DFT results

rhombohedral SmOF in R-3m, no. 166
functional: r2SCAN, quasi-harmonic to first order
r²SCAN orientation-averaged coefficient of linear thermal expansion at room temperature: 11.2 ×10⁻⁶ K⁻¹
r2SCAN average linear TEC in the range 300–1000 K: 12.4 ×10⁻⁶ K⁻¹
r2SCAN Grüneisen parameter γ at room temperature: 1.87
thermal pressure coefficient αK_T at room temperature calculated with r²SCAN: 4.59 MPa/K
r2SCAN lattice thermal expansion coefficient (1/a)(da/dT) at room temperature: 9.7 ×10⁻⁶ K⁻¹
r2SCAN b-axis CTE at room temperature: 9.7 ×10⁻⁶ K⁻¹

Mg14GeO13 in R-3m
functional: DFT-r2SCAN
reflectance contrast between polarisations at 555 nm: 18 points

orthorhombic K3InBi2 in Ibam, no. 72
functional: r2SCAN+rVV10
E_form: -0.48 eV/atom

Zr2CS MAX phase in P63/mmc, no. 194, spin-orbit: if heavy
functional: phonons alone in r2SCAN, at 300 K
intrinsic (phonon-limited) resistivity ρ_e-ph at room temperature (r²SCAN plus SOC correction, if any): 16.06 μΩ cm
electron MFP at room temperature (r²SCAN, incl. SOC correction if any): 19.7 nm

orthorhombic Ni2GaO4 in Pmma, no. 51
functional: DFT-r2SCAN
remark: the magnetic order is undecided
total magnetic moment per atom: 0.05 μB per atom

rhombohedral Hf3In2P2 in R-3m, no. 166, (0001) surface
functional: DFT-r2SCAN
surface energy σ: 0.67 J/m2

tetragonal Hf2N in P42/mnm, no. 136, (211) surface
functional: DFT-r2SCAN
surface energy σ: 2.43 J/m2

CaAl2Si2-type BaCd2As2 in P-3m1, no. 164
functional: strained cells' stresses (r2SCAN+rVV10)
longitudinal elastic constant supplied to AMSET: 93 GPa

cubic Na2WO3(TeO3) in P213, no. 198
functional: DFT-HSE06
E_form: -1.75 eV/atom

trigonal Rh13Ag3In14 in P-3m1, no. 164, gap: HSE06, wavelength: 193, period: 100, width: 30, height: 150
functional: Meep, on r2SCAN
WGP extinction ratio at 193 nm: 28.5 dB
WGP transmittance at 193 nm: 28 %

cubic BaZrO3 in Pm-3m, no. 221
functional: DFT-PBEsol
shear modulus: 98 GPa
Young's modulus: 245 GPa
measured: shear modulus 103 GPa, Young's modulus 243 GPa

cubic Y3GaC in Pm-3m, no. 221
functional: DFT (LDA)
shear modulus: 69 GPa
Young's modulus: 163 GPa